According to PBEsol, GeSi₃C₃Sn in R3m has an E_f of 0.30 eV atom⁻¹.
At the MACE-MPA-0 (machine-learned potential) level, pyrite-type PtP₂ in Pa3̄ shows an E_f of -0.70 eV atom⁻¹.
According to PBEsol, HfNbC2 in P-6m2 has an E_f of -0.70 eV atom⁻¹.
According to LDA, ordered Hf₀.₅Ti₀.₅Ge in Amm2 (remark: doubtful: it includes the strain energy of another functional's geometry) has an E_f of -0.54 eV atom⁻¹.
According to PBEsol, TlRbTe in Pnma has an E_f of -0.61 eV atom⁻¹.
At the SevenNet-l3i5 (machine-learned potential) level, In₃ScSi₄O₁₄ in C2 shows an E_f of -2.47 eV atom⁻¹.
According to PET-MAD-S 1.6 (machine-learned potential), AgNa₂Sb in Cmcm has an E_f of -0.45 eV atom⁻¹.
In experiments on LaZn5 (P6/mmm), the formation enthalpy is -188 kJ/mol (give or take 0.039, at 298 K, by solution calorimetry in tin). According to r2SCAN, LaZn5 in P6/mmm (remark: doubtful: it includes the strain energy of another functional's geometry) has an E_f of -0.34 eV atom⁻¹.
At the SevenNet-0 (machine-learned potential) level, a sheet of CuSnO2 in P4mm (1 layer) (remark: doubtful: it includes the strain energy of another functional's geometry) shows an E_f of -0.89 eV atom⁻¹.
According to LDA, Ga₂AlIn₃Se₆ in Cm (remark: doubtful: it includes the strain energy of another functional's geometry) has an E_f of -0.49 eV atom⁻¹.
At the PBEsol level, LuTe in P6₃/mmc shows an E_f of -1.19 eV atom⁻¹.
At the PBEsol level, GaIn₂AlTe₄ in I222 shows an E_f of -0.15 eV atom⁻¹.
According to PBE, ZrGe₂Si₃N₈ in Pm (remark: doubtful) has an E_f of -0.70 eV atom⁻¹.
At the PBE level, Sn₃SiSSe₇ in P1 shows an E_f of -0.35 eV atom⁻¹.
When LaSb2 (Cmce) is measured, the formation enthalpy is -276 kJ/mol (300 K, direct-reaction isoperibol calorimetry). According to PET-OMat-S (machine-learned potential), LaSb₂ in Cmce has an E_f of -0.88 eV atom⁻¹.
According to PBEsol+D3, a sheet of BiSb₅Se₃Te₆ in Cm (layer count 1) (remark: doubtful: it includes the strain energy of another functional's geometry) has an E_f of -0.12 eV atom⁻¹.
According to PBEsol, Al₂Ga₂As₃Sb in R3m has an E_f of -0.29 eV atom⁻¹.
At the PET-OMat-S+D3(BJ) (machine-learned potential) level, PtPdRb₄C₄ in C2/m shows an E_f of -0.02 eV atom⁻¹.
At the PBEsol level, SnCuAg₂ in Pmn2₁ shows an E_f of 0.00 eV atom⁻¹.
Experimentally, WN (P-6m2) has a formation enthalpy of -24.5 kJ/mol (δ, WC-type, 298 K). According to PBEsol, hexagonal WN in P6̄m2 (remark: doubtful: it includes the strain energy of another functional's geometry) has an E_f of -0.29 eV atom⁻¹.
According to PBEsol, GdTh2Fe9 in R3m has an E_f of -0.04 eV atom⁻¹.
According to PET-MAD-S 1.6 (machine-learned potential), Zr₃Hf₃CN₅ in P31m has an E_f of -1.79 eV atom⁻¹.
According to LDA, Hg₄SeTe₂S in Pm (remark: doubtful: it includes the strain energy of another functional's geometry) has an E_f of -0.19 eV atom⁻¹.
According to r2SCAN, vacancy-ordered double perovskite SnCs₂Cl₆ has an E_f of -1.78 eV atom⁻¹.
According to PBE, Ba₃GeO₅ in I4/mcm (remark: doubtful: it includes the strain energy of another functional's geometry) has an E_f of -2.46 eV atom⁻¹.
At the revPBE level, ZrHfSi₂O₈ in I4̄m2 (remark: doubtful: it includes the strain energy of another functional's geometry) shows an E_f of -2.90 eV atom⁻¹.
At the PET-OMat-S (machine-learned potential) level, Pb₃Se₂Te in I4/mmm shows an E_f of -0.50 eV atom⁻¹.
At the LDA level, ordered GeS₀.₂Te₀.₈ in Cm (remark: doubtful: it includes the strain energy of another functional's geometry) shows an E_f of -0.11 eV atom⁻¹.
At the PET-OMAD-S (machine-learned potential) level, Nb2Cd3Sb4 in P-43m shows an E_f of 0.24 eV atom⁻¹.
According to optB86b-vdW, Tl2SeS in Ima2 (remark: doubtful: it includes the strain energy of another functional's geometry) has an E_f of -0.28 eV atom⁻¹.
According to PBEsol, Al₂Mg₃O₆ in R3m has an E_f of -2.84 eV atom⁻¹.
According to SevenNet-0+D3(BJ) (machine-learned potential), β-HfNI has an E_f of -1.69 eV atom⁻¹.